Computed values

## trigonal magnesium zinc oxide Mg₂ZnO₃ (P3̄m1), uniaxial strain ε = -0.8% along [0001]
r2SCAN meta-GGA results
CBM effective mass: 0.34 m_0

## hexagonal GaHgSeTe (P6̄m2)
PBE+D3(BJ) results
DOS within ~0.2 eV of EF: 0.289 states/eV per atom

## cubic ZnY₄As₄O (P4̄3m)
DFT (PBEsol) results
crystallographic density Dx: 5.697 g/cc
average nearest-neighbor distance: 2.319 Å
unit-cell parameter a: 5.988 Å
average As-site bond length (first coordination sphere): 2.394 Å

## orthorhombic Ge₂S₃Te (Ima2)
DFT (PBEsol) results
remark: doubtful: it includes the strain energy of another functional's geometry
formation energy from the elements: -0.13 eV per atom

## monoclinic zirconium chloride ZrCl₄ (P2/c)
PBE+D3(BJ) results
crystallographic density Dx: 2.809 g/cc
average nearest-neighbor distance: 2.395 Å
unit-cell parameter a: 6.323 Å
unit-cell parameter b: 7.407 Å
unit-cell edge length c: 6.208 Å
interaxial angle β in the conventional cell: 108.6 °
measured: density 2.803 g/cm³ (monoclinic, 288 K), a = 6.361, b = 7.407, c = 6.256 Å (X-ray diffraction, on the paper's own axes)

## rhombohedral Si₅Ge₃Sn₂ (R3m)
DFT-LDA results
remark: without LO-TO splitting
ω_max(Γ): 463 cm-1

## hexagonal intermetallic EuYRu₄Al₆ (P6/mmm), [11̄00], [0001] shear strain component = +1.5%
PET-OMat-S (machine-learned potential) results
strain energy: 0.771 meV/atom
shear stress component: 0.941 GPa

## monoclinic silver cobalt chromium oxide Ag₂CoCrO₄ (C2/m)
PBE+U results
volume per atom: 11.3 Å³/atom

## W2TiSi3 (Cm)
PET-OMAD-S (machine-learned potential) results
volume per atom: 14.3 Å³/atom

## rhombohedral Zn₂AsBr (R3m)
PBE+D3 results
softest optical mode frequency at q = 0 (negative if unstable): 43.66 cm-1

## monoclinic intermetallic TaWMo₂ (P2/m), (001) in-plane biaxial strain of +2%
revPBE results
volume per atom: 17.0 Å³/atom

## tetragonal Tl₂BrI (P4/mmm)
BLYP results
formation energy from the elements: -1.02 eV per atom

## β-TiCl₃ (P6₃/mcm)
PBE+D3(BJ) results
volume per atom: 23.3 Å³/atom
measured: volume 24.77 Å³/atom (diffraction)

## WMo3O12 (Pm)
rev-vdW-DF2 results
CBM effective mass: 0.89 m_0

## Ba2LaNbO6 (C2/m), +2% biaxial strain in the (001) plane, other dimensions held
RPBE results
hole conductivity effective mass (directional harmonic mean): 2.250 m_0

## rhombohedral LiAsF₆ (R3̄)
DFT (PBEsol) results
crystallographic density Dx: 3.401 g/cc
average nearest-neighbor distance: 1.793 Å
unit-cell edge length c: 13.14 Å
average distance from the As site to its 6 nearest neighbors: 1.759 Å
measured: a = 5.016, c = 13.028 Å (powder XRD)